formula & space group & case & experiment & functional & result \\
\hline
TaW$_{2}$(0001) & P-3m1 & - & - & r2SCAN & surface energy σ 3.57 J/m2 \\
PbO & P63mc & - & PbO (P4/nmm): smallest direct gap 2.84 eV (300 K, optical absorption); PbO (phase not stated): band gap 2.8 eV & HSE06 & calculated minimum direct band gap 2.37 eV; calculated E$_{gap}$ with SO coupling 2.01 eV \\
ScInS$_{2}$ & P6$_{3}$/mmc & - & - & HSE06 & net magnetic moment μ 0.00 μB/atom \\
LiCuO$_{2}$ & P-4m2 & - & - & r2SCAN+U+rVV10 & volume 9.5 Å³/atom \\
Ti$_{3}$Bi & I4/mmm & - & Ti3Bi (phase not stated): band gap 0 eV (a metal, no gap) & PBEsol & calculated band-gap energy 0.00 eV \\
BaCu$_{2}$GeSe$_{2}$S$_{2}$ & C2 & - & - & DD-r2SCANH with spin-orbit coupling & bandgap difference (lowest direct − fundamental, DD-r2SCANH) 0.00 eV \\
WTeS & Cmc2$_{1}$ & elements: metals & - & r2SCAN+rVV10 & lowest energy change on exchanging the positions of two dissimilar atoms 7.82 eV \\
Hf$_{6}$Ta$_{3}$Sn$_{4}$C$_{6}$ & P6$_{3}$/mmc & - & - & r2SCAN & net magnetic moment μ 0.00 μB/atom \\
AlO(OH) & P63mc & - & AlO(OH) (Pnma): volume 7.38 Å³/atom (diffraction) & r2SCAN+rVV10 & volume 7.8 Å³/atom \\
NiRhIr$_{2}$Pt$_{2}$ & P2/m & - & - & LDA & net magnetic moment μ 0.00 μB/atom \\
Al2TeO6 & P-31m & interstitial F & - & the study of a defect (r2SCAN, against HSE06's band edges) & ΔH$_{f}$ of the defect at E$_{F}$ = E$_{VBM}$ + E$_{g}$/2 in its most favorable growth limit 5.49 eV; formation energy of interstitial F at mid-gap, referenced to elemental F 2.47 eV \\
K$_{13}$Ag$_{2}$P$_{5}$ & P6$_{3}$/mmc & - & - & r2SCAN+rVV10 & mass density 2.24 g/cm^3; energy relative to competing phases 3 meV atom⁻¹; cohesive energy per atom 2.19 eV/atom \\
thortveitite (Sc2Si2O7) & C2/m & - & - & a search for hops corrected in HSE06 (with a learned potential, which alone relaxed some or all structures) & lowest barrier to long-range interstitial Cu migration with the HSE06 hybrid functional 0.74 eV \\
HoSc3Se & Cmcm & - & - & r2SCAN & ΔE$_{f}$ -0.68 eV/atom \\
Mn$_{2}$Fe$_{9}$Hg$_{3}$ & P4/mmm & - & - & r2SCAN & volume 14.7 Å³/atom \\
Ce4FeCo3Si4 & P-42m & - & - & HSE06 & calculated band-gap energy 0.00 eV \\
boron oxide & R-3 & - & B2O3 (amorphous): optical gap 7.2 eV & r2SCAN+rVV10 & calculated band-gap energy 5.18 eV \\
Hf$_{6}$ON$_{2}$ & P-31m & - & - & r2SCAN & ΔE$_{f}$ -1.52 eV/atom \\
Ba$_{3}$SnGe$_{3}$Se & Pnma & - & - & r2SCAN & mass density 5.13 g/cm^3; energy relative to competing phases 29 meV atom⁻¹; cohesive energy per atom 4.00 eV/atom \\
Cs$_{3}$Ga$_{2}$Mo$_{3}$Te$_{7}$ & C2/m & - & - & HSE06 & calculated band-gap energy 0.00 eV \\
rock-salt lutetium monohydride & - & - & - & r2SCAN & mass density 10.83 g/cm^3; cohesive energy per atom 3.63 eV/atom; density of states at the Fermi energy 0.673 per eV per atom \\
Mn$_{4}$N$_{3}$(201) & Cmmm & - & - & RPBE & N adsorption energy (RPBE) -0.19 eV \\
LiIr & P-6m2 & face: (0 0 1) & - & r2SCAN & area-averaged γ of the equilibrium crystal shape (ECS) 1.74 J/m2; surface area fraction of the dominant form on the equilibrium crystal shape 38 %; Wulff shape flatness 1.23; equilibrium crystal shape (ECS) elongation 1; ECS sphericity 0.95; energy of formation for a particle 5 nanometres in size -0.075 eV/atom \\
Li$_{4}$NiSn$_{4}$O$_{12}$ & C2/m & - & - & r2SCAN & calculated band-gap energy 1.43 eV \\